crystal, symmetry, case, method, calculated widest gap near the Fermi level [eV], calculated gap between filled and empty levels [eV], experiment
monoclinic ordered Ga₀.₈Al₀.₂P, Cm, -, HSE06@PBE, 2.329, 2.329, -
triclinic ordered CdS₀.₅Se₀.₅, P1, "As_S center (site 1 of 3), on 1 of 6 sublattice sites", HSE06+D3(BJ), 1.387, 0.000, -
orthorhombic ordered Mg₀.₅Cd₀.₅GaAlO₄, Imm2, -, WC, 2.769, 2.769, -
tetragonal MgSb₂O₆, P4₂/mnm, -, r²SCAN+D3(BJ)-ATM, 2.179, 2.179, "band gap 4.05 eV (powder, UV-vis diffuse reflectance)"
trigonal InGaAl₄N₆, P3m1, -, HSEsol, 2.593, 2.593, -
SnSiO4, Cmmm, "Ga substituting for Si, 25% Ga", PBE+D3(BJ), 1.652, 0.000, -
cubic Ge₃N₄, I-43d, "neutral Geᵢ center, 28 atoms/cell", HSE06, 1.131, 1.131, -
monoclinic Li₂HfO₃, C2/m, -, PBE, 4.181, 4.181, -
HfTi3O8, P2/m, -, revPBE, 2.022, 2.022, -
wurtzite GaP, P6₃mc, "neutral P_Ga center, 36 atoms/cell", WC, 0.219, 0.219, "GaP (P63mc): band gap 2.19 eV (nanostructure, film, 10 K, photoluminescence excitation)"
SnSiS2Se2, C2, "neutral Si-on-Sn antisite, under +3% of biaxial strain in the (001) plane ({110} on the underlying tetragonal axes), 30-atom cell", HSE06@PBE, 2.732, 2.732, -
rhombohedral Sc₂ZnO₄, R3m, "neutral V_O center (next to 3 Sc), 28 atoms/cell", PBE, 1.378, 0.771, -
monoclinic ordered Zr₀.₅Ti₀.₅O₂, P2/c, -, HSE06, 4.439, 4.439, "Zr0.5Ti0.5O2 (alloy, Pbcn): band gap 3.65 eV (diffuse reflectance at room temperature)"
rhombohedral SiC, R3m, "neutral C_Si center, 54-atom simulation cell, -1% equibiaxial strain parallel to (111)", PBE, 1.296, 1.296, "undoped SiC (6H, P63mc): band gap 3.05 eV (298 K)"
ordered Sn₀.₇₅Si₀.₂₅S₂, -, "Bi_Sn center (site 2 of 2) in a sheet, on 1 of 6 sublattice sites", r²SCAN+D3(BJ), 1.077, 0.000, -
monoclinic GeSi₂, C2/m, "neutral Ge_Si center (next to 2 Ge and 2 Si), 36-atom supercell under -3% (001) biaxial strain ({311} of the parent cubic lattice)", HSE06@PBE, 0.694, 0.694, -